First-principles data

1. V2Cu (space group Fmmm), on the lattice of V2Pd: GGA-PBEsol intrinsic resistivity at 300 K 28.5 μΩ-cm
2. Mg₃Hg₃Se₅Te (space group P3m1): PET-OMAD-S (machine-learned potential) polycrystalline shear modulus in the Voigt-Reuss-Hill approximation 11.83 GPa, polycrystalline Young's modulus (Hill) 32.62 GPa, C11 66.34 GPa, C12 38.87 GPa, C13 31.32 GPa, C33 68.21 GPa
3. InGa2Al2Sb5 (space group I-4m2): HSE atomic volume 30.3 Å3/atom
4. Ti₃MoWAl (space group I4/mmm): GGA-PBEsol atomic volume 15.7 Å3/atom
5. Sn₂Pb₃Si₃ (space group Cmm2), +1% (001) biaxial strain: r²SCAN average DOS within approximately ±0.2 eV of the Fermi level 0.111 states/eV per atom, elastic strain energy 1.331 meV atom⁻¹, direction-averaged in-plane stress σip (positive for tension) 0.683 GPa
6. AlB2-type VB2 (space group P6/mmm): rev-vdW-DF2 average DOS within approximately ±0.4 eV of the Fermi level 0.400 states/eV per atom
7. BeZnGe2As4 (space group I-4), +4.5% shear strain between [100] and [001]: r²SCAN elastic strain energy 8.455 meV atom⁻¹, stress in shear 2.850 GPa
8. Ba₂V₃O₉ (space group P2₁), +1% (001) biaxial strain: PBEsol+DMFT largest long-lived d-shell local moment in the paramagnetic state 0.993 μ_B, largest unscreened (instantaneous) d-shell local moment 1.577 μ_B
9. Ti₂TaN₃ (space group I4/mmm): PET-OMAD-S (machine-learned potential) (remark: without LO-TO splitting) maximum zone-center phonon frequency (no LO-TO splitting) 615 cm-1
10. BaSr₂Ga₄O₉ (space group R32): MACE-MPA-0+D3(BJ) (machine-learned potential) formation energy per atom -2.39 eV atom⁻¹
11. AgAl₃As₂Te₂ (space group P4̄m2): DSH calculated direct gap Eg,dir 1.930 eV
12. NbAl5 (space group R-3c): HISS calculated energy gap 0.00 eV
13. BaCaNi (space group P21/m), +2% uniaxial strain along [100]: r²SCAN unit-cell edge length a 6.249 Å, lattice parameter b 4.166 Å, unit-cell parameter c 8.343 Å, mass density 3.670 g/cm3, average nearest-neighbor distance ⟨dNN⟩ 2.811 Å, minimum distance from Ni to its nearest neighbors 2.413 Å
14. V₃Zn₆Al₂Ga (space group C2/m), -2.25% (001) biaxial strain, out-of-plane dimension fixed: optB86b-vdW average DOS within approximately ±0.4 eV of the Fermi level 0.371 states/eV per atom
15. AgCuS (space group Cmcm): MACE-MPA-0 (machine-learned potential) lowest optical-branch frequency at the BZ center (negative for an imaginary mode) 39.92 cm-1
16. Ti₃WAl₂ (space group P4/mmm): HSE average DOS within approximately ±0.2 eV of the Fermi level 0.379 states/eV per atom
17. Cu2CdSnSe2S2 (space group Fmm2): HSE calculated energy gap 0.93 eV
18. Ti₄CoNi₇ (space group P2/m): EAM (force field) B0 146 GPa
19. Ca₃GaO (space group Pm3̄m): PET-OMAD-S (machine-learned potential) (remark: without LO-TO splitting) maximum zone-center phonon frequency (no LO-TO splitting) 289 cm-1
20. CaV₂O₆ (space group C2/m): GGA-PBEsol static dielectric constant κ 11.0 [measured: static permittivity 10.2 (ceramic, microwave frequency)]
21. K₂SrPb₂Se₄ (space group C2/m): r²SCAN mean distance between the potassium site and the 14 closest atoms 3.898 Å
22. Hf₂CS (space group R3̄m): LDA formation energy per atom -1.44 eV atom⁻¹
23. WRuIr₂ (space group Amm2): LDA calculated energy gap 0.00 eV
24. Ag₂CdSnTe₄ (space group I4̄2m): PET-OMAD-S+D3(BJ) (machine-learned potential) atomic volume 31.7 Å3/atom
25. rutile-type ZrO₂, +3% (001) biaxial strain: HSE calculated energy gap 5.00 eV [measured: unstrained ZrO2 (P21/c): band gap 5.5 eV]
26. BaSeI (space group Immm): GGA-PBEsol polycrystalline shear modulus in the Voigt-Reuss-Hill approximation 7.03 GPa, polycrystalline Young's modulus (Hill) 18.86 GPa, Poisson's ratio (Voigt–Reuss–Hill average) 0.341, isotropic aggregate VP 2.455 km s⁻¹, vt (polycrystal) 1.205 km s⁻¹
27. LaTaO₄ (space group I4₁/amd), in the unit cell of LaVO₄: GGA-PBEsol lowest optical-branch frequency at the BZ center (negative for an imaginary mode) -88.15 cm-1
28. PbZn3Se3Te (space group R3m): GGA-PBEsol (remark: without LO-TO splitting) maximum zone-center phonon frequency (no LO-TO splitting) 216 cm-1
29. NiAs-type TiSe, -1% (112̄0) biaxial strain: HISS (remark: doubtful: the reference from which the result counts may be unsound) elastic strain energy -1.091 meV atom⁻¹
30. InAl3AsSb3 (space group Pm): HSE electron band mass 0.12 m_0
31. CaMg₂Bi₂ (space group P3̄m1), external pressure of 1 GPa: PET-OMAD-S+D3(BJ) (machine-learned potential) lattice thermal conductivity at room temperature, averaged over x, y and z 5.383 W/(m·K), lattice thermal conductivity perpendicular to the c axis at room temperature 5.157 W/(m·K), c-axis lattice thermal conductivity at room temperature 5.835 W/(m·K), average κL at room temperature (isotopically pure) 5.403 W/(m·K) [measured: CaMg2Bi2 (P-3m1) at ambient pressure: thermal conductivity 2.91 W/(m K) (polycrystal, 295 K, less the electrons' part, measured total less Wiedemann-Franz electronic part); CaMg2Bi2 (P-3m1) at ambient pressure: thermal conductivity 2.9 W/(m K) (polycrystal, 302 K, less the electrons' part)]
32. AlNbO₄ (space group Pnc2): HSE calculated energy gap 4.77 eV